monoclinic MgHgZn2Se4 in Cm by r2SCAN -> unit cell dimension a 15.43 Å, b lattice parameter 4.133 Å, lattice parameter c 7.128 Å
cubic PtSbTe in P2_13, Bi(Pt) defect, 1/8 substitution by r2SCAN -> unit cell dimension a 6.723 Å, mean dopant-site bond length (CN = 6) 3.061 Å, ΔV_atom/V_atom 5.502 %
rhombohedral Y8Sb3Te4S in R-3m, Si(Sb) defect, 1/6 substitution by r2SCAN -> unit cell dimension a 8.577 Å, lattice parameter c 21.33 Å, mean dopant-site bond length (CN = 6) 2.833 Å, ΔV_atom/V_atom -0.871 %
cubic perovskite TlMnCl3, O(Cl) defect, 1/18 substitution by HSE06 -> unit cell dimension a 5.012 Å, mean dopant-site bond length (CN = 2) 1.834 Å, ΔV_atom/V_atom -2.395 %
Bi4Sb2SeTe8, Cd(Sb) defect in a sheet, 1/4 substitution by PBEsol -> unit cell dimension a 4.278 Å, b lattice parameter 11.31 Å, distance between the outermost atomic planes 7.599 Å, per-atom area change ΔA/A0 -0.583 %
KTe3O6F in R-3 by r2SCAN -> unit cell dimension a 9.461 Å, lattice parameter c 14.12 Å [measured: a = 9.486, c = 13.774 Å (diffraction)]
tetragonal In3Ga2AlSb6 in P-4m2, Tl(In) defect (site 2 of 2), 1/6 substitution by r2SCAN -> unit cell dimension a 4.494 Å, lattice parameter c 19.12 Å, mean dopant-site bond length (CN = 4) 2.855 Å, ΔV_atom/V_atom 0.469 %
tetragonal U2N2Te in I4/mmm, C(N) defect, 1/10 substitution by PBEsol -> unit cell dimension a 3.830 Å, lattice parameter c 12.35 Å, mean dopant-site bond length (CN = 4) 2.239 Å, ΔV_atom/V_atom -0.053 %
tetragonal SnGe2Si5 in P-42m, Ga(Sn) defect, 1/4 substitution by r2SCAN -> unit cell dimension a 5.611 Å, lattice parameter c 5.594 Å, mean dopant-site bond length (CN = 4) 2.379 Å, ΔV_atom/V_atom -1.530 %
Ag2F5 in C2/c by PBEsol -> unit cell dimension a 13.71 Å, b lattice parameter 5.130 Å, lattice parameter c 5.964 Å, ρ 5.015 g cm⁻³, mean NN distance 2.074 Å, lattice angle β of the conventional cell 101.0 degrees
tetragonal Al2BP2As in I-4m2 by r2SCAN -> unit cell dimension a 3.656 Å, lattice parameter c 16.26 Å
orthorhombic CaNiGa4 in Pmma, Pt(Ni) defect, 1/4 substitution by r2SCAN -> unit cell dimension a 7.599 Å, b lattice parameter 4.005 Å, lattice parameter c 6.926 Å, mean dopant-site bond length (CN = 9) 2.640 Å, ΔV_atom/V_atom 1.911 %
tetragonal FeGa3 in P4_2/mnm, Co(Fe) defect, 1/8 substitution by PBEsol -> unit cell dimension a 6.173 Å, lattice parameter c 6.455 Å, mean dopant-site bond length (CN = 9) 2.445 Å, ΔV_atom/V_atom -0.180 %
monoclinic GaAl3N4 in Cc, B(Ga) defect, 1/4 substitution by r2SCAN -> unit cell dimension a 10.66 Å, b lattice parameter 6.154 Å, lattice parameter c 5.327 Å, mean dopant-site bond length (CN = 4) 1.694 Å, ΔV_atom/V_atom -3.387 %
PdF4, 2D sheet by r2SCAN -> unit cell dimension a 4.661 Å, b lattice parameter 5.393 Å, distance between the outermost atomic planes 3.034 Å
Cd4SSe2Te in Pma2, In substituting for Cd (next to 1 S, 1 Se and 2 Te), 1 in 16 by r2SCAN -> unit cell dimension a 8.767 Å, b lattice parameter 8.781 Å, lattice parameter c 6.180 Å, mean dopant-site bond length (CN = 4) 2.722 Å, ΔV_atom/V_atom 1.134 %
monoclinic InGaAl4As6 in Pm by r2SCAN -> unit cell dimension a 7.044 Å, b lattice parameter 4.062 Å, lattice parameter c 9.946 Å
rhombohedral Pb3CdSe3Te in R3m by r2SCAN -> unit cell dimension a 4.345 Å, lattice parameter c 42.55 Å
orthorhombic Sn3Ge2Si3 in Pmm2 by r2SCAN -> unit cell dimension a 4.155 Å, b lattice parameter 4.207 Å, lattice parameter c 11.89 Å
trigonal Pb3Hf2TiO9 in P3m1, Sb(Hf) defect (site 1 of 2), 1/4 substitution by r2SCAN -> unit cell dimension a 5.760 Å, ΔV_atom/V_atom 0.975 %
tetragonal Ba2Al in I4/mmm by r2SCAN -> unit cell dimension a 4.253 Å, lattice parameter c 15.15 Å
trigonal ScZnIn in P31m, Ag(Zn) defect (next to 3 In and 6 Sc), 1/9 substitution by r2SCAN -> unit cell dimension a 7.670 Å, lattice parameter c 3.497 Å, mean dopant-site bond length (CN = 9) 2.917 Å, ΔV_atom/V_atom 0.610 %
MnCoPt6 in P4/mmm, Ga substituting for Co, 1 in 4 by r2SCAN (remark: not the ground state) -> unit cell dimension a 3.892 Å, lattice parameter c 7.809 Å, mean dopant-site bond length (CN = 12) 2.759 Å, ΔV_atom/V_atom 0.392 %
Nb7Rh in R-3m by r2SCAN -> unit cell dimension a 9.272 Å, lattice parameter c 11.20 Å